Computed values

r²SCAN run on Tl4PI in R-3m, on the lattice of Cs4PI (remark: without LO-TO splitting) finished: highest optical phonon frequency at Γ = 185 1/cm
HSE run on MnInGaTe4 in I-4 (remark: not the ground state) finished: largest local spin magnetic moment μ_spin = 4.500 μ_B, m_h* (harmonic average over directions) = 0.267 mₑ
r²SCAN run on Au2CdSiS3Te in Cm (remark: without LO-TO splitting) finished: highest optical phonon frequency at Γ = 482 1/cm
MACE-MPA-0 (machine-learned potential) run on Ti2Mn2Al3Ga in I4mm finished: Hill shear modulus = 69.15 GPa, E_Hill = 175.4 GPa, frequency of the highest optical mode at Γ in the computed cell = 299.0 1/cm, mixing enthalpy with respect to P4/mmm TiMnAl2 and P4/mmm TiMnGa2 = -2.061 meV per atom, Poisson's ratio ν_H in the Hill approximation = 0.269, polycrystalline longitudinal elastic wave velocity v_l = 6.620 km s⁻¹
r²SCAN run on Li5InO4 in C2/m finished: density = 3.346 g/cc, mean NN distance = 1.961 angstrom, unit-cell edge length a = 4.679 angstrom, unit cell dimension b = 9.900 angstrom, c-axis length = 4.647 angstrom, β angle of the conventional unit cell = 100.1 degrees
HSE run on alpha′-Ag3In in Pm-3m, -1% uniaxial strain along [111] (remark: doubtful: the k-mesh, or the interpolation on it, may be too coarse) finished: atomic volume = 19 Å^3/atom [experiment: unstrained Ag3In (Pm-3m): volume 17.79 Å³/atom (diffraction)]
SOGGA run on NbIrCo4 in F-43m finished: DOS within ~0.2 eV of E_F = 1.599 states/eV per atom, spin polarisation in the vicinity of the Fermi level = -56.82 %, largest local spin magnetic moment μ_spin = 1.321 μ_B
LDA run on Y2Se3 in C2/m finished: lowest zone-centre optic mode frequency (negative when imaginary) = 76.71 1/cm
HSE run on In2Al4P3As3 in P3m1 finished: unit-cell edge length a = 4.042 angstrom, c-axis length = 19.85 angstrom, density = 3.875 g/cc, mean NN distance = 2.434 angstrom, distance from aluminum to the closest atom in its first coordination shell = 2.358 angstrom, maximum first-shell bond length around aluminum = 2.470 angstrom
HSE06+D3(BJ) run on HfTiTe4 in P2/m, at 1.5 GPa finished: lowest zone-centre optic mode frequency (negative when imaginary) = 79.96 1/cm
r²SCAN+rVV10 run on YCrF6 in R-3, -4.5% biaxial strain in the (0001) plane finished: net spin moment = 0.4 Bohr magnetons per atom
rev-vdW-DF2 run on PtNO2F6 in Cmmm (remark: doubtful: it includes the strain energy of another functional's geometry) finished: ΔH_f = -1.0 eV per atom